Computed values

DFT (LDA) predicts that BaGa2Si2 (barium gallium silicide) (P-3m1, trigonal) has an average volume per atom of 22.9 Å³ per atom.
DD-RSH-CAM predicts that BeZnSTe (R3m, rhombohedral) ([0001] axis strained by +1.6%, remaining dimensions unchanged) has a calculated energy gap of 1.81 eV.
WC gives SrZrTeO6 (P312, trigonal) a calculated direct gap E_g,dir of 2.760 eV.
LAK predicts that LiFeCl4 (lithium iron chloride) (I-4, tetragonal) has a largest local magnetic moment (spin contribution) of 3.965 μB.
DFT (r2SCAN) gives LuTaAs2 (lutetium tantalum arsenide) (P6_3/mmc, hexagonal) a ΔE_f of -0.97 eV atom⁻¹.
WC gives ordered Mg2Sn0.25Ge0.75 (Pm-3m, cubic) (remark: doubtful: it includes the strain energy of another functional's geometry) an alloy formation enthalpy from the Fm-3m parent compounds Mg2Ge and Mg2Sn of 11.80 meV per atom.
DFT (PBEsol) predicts that CaSb2S3O (Cm, monoclinic) (same cell size and shape as CaIn2S3O) (remark: doubtful) has a one-third of the trace of the high-frequency dielectric tensor of 10.13 and a directionally averaged long-wavelength refractive index of 3.183.
HSEsol predicts that La3Ga2 (I4/mmm) (+3% biaxial strain in the (001) plane, other dimensions held) has a calculated energy gap of 0.00 eV.
SG4 predicts that ordered BeZnTe1.5S0.5 (Pm, monoclinic) (remark: doubtful) has a one-third of the trace of the high-frequency dielectric tensor of 8.072 and a directionally averaged long-wavelength refractive index of 2.841.
PET-OMat-S (machine-learned potential) predicts that Lu2TeSeH2 (P-6m2, hexagonal) has a ΔE_f of -1.21 eV atom⁻¹.
DFT (r2SCAN) predicts that TiSi2C3 (P3m1, trigonal) has a lowest q = 0 optical phonon frequency ν_opt (minus sign if imaginary) of 141.9 cm^-1, an orientation-averaged phonon thermal conductivity at room temperature of 135.6 W m-1 K-1, a lattice thermal conductivity κ_⊥ (normal to c) at room temperature of 168.3 W m-1 K-1, a c-axis κ_lat at room temperature of 70.12 W m-1 K-1 and a κ_l,avg (300 K, no isotope scattering) of 154.7 W m-1 K-1.
DFT (r2SCAN) predicts that Ba3Sc4O9 (barium scandium oxide) (R-3, rhombohedral) (remark: doubtful) has an effective mass of electrons of 2.03 m₀.
PET-OMat-S+D3(BJ) (machine-learned potential) gives Cd4PbS3Se2 (Imm2) a ΔE_f of -0.56 eV atom⁻¹.
TASK predicts that M'-yttrium tantalate (biaxially strained by +2% in the (100) plane, cell otherwise fixed) has a calculated direct gap E_g,dir of 5.491 eV. When unstrained YTaO4 (C2/c) is measured, the band gap is 5.0 eV (transmittance).
DFT (PBEsol) predicts that ordered V5In0.5Ga0.5 (C2/m, monoclinic) (biaxial ε_∥ = +2%, (100) plane) has a DOS within ~0.4 eV of E_F of 1.066 states/eV per atom, a strain energy of 9.788 meV per atom and an average of the two in-plane principal stresses (tension taken as positive) of 5.146 GPa.
DFT (PBEsol) predicts that Sc6Ga2O (Fm-3m) (remark: without LO-TO splitting) has a highest phonon wavenumber at q = 0 (without LO–TO splitting) of 476 cm^-1.
PET-OMAD-S (machine-learned potential) predicts that the Ti-Rh-Al compound Ti2RhAl3 (P3m1, trigonal) has an average volume per atom of 15.6 Å³ per atom.
DFT (PBEsol) predicts that CuNiGe3O8 (Cm, monoclinic) (biaxial ε_∥ = -0.75%, (100) plane) has a lowest q = 0 optical phonon frequency ν_opt (minus sign if imaginary) of 150.3 cm^-1.
DFT (r2SCAN) predicts that ordered NbSe0.75S0.25 (P-6m2, hexagonal) (P = 5 GPa) has a lowest q = 0 optical phonon frequency ν_opt (minus sign if imaginary) of 94.06 cm^-1.
DD-RSH-CAM predicts that ordered In0.5Al0.5Sb (Pmm2, orthorhombic) has a calculated direct gap E_g,dir of 0.870 eV.
SevenNet-0 (machine-learned potential) gives hexagonal MnCoGe (P6_3/mmc, hexagonal) a lowest q = 0 optical phonon frequency ν_opt (minus sign if imaginary) of -85.03 cm^-1.
HSE12s predicts that Cs2RuBrCl5 (I4mm, tetragonal) has a net spin moment of 0.22 μB per atom.
DFT (PBEsol) gives Sr3InO (strontium indium oxide) (Pm-3m, cubic) an average volume per atom of 27.2 Å³ per atom.
WC predicts that Li3F2Cl (P-3m1, trigonal) has a calculated energy gap of 4.46 eV.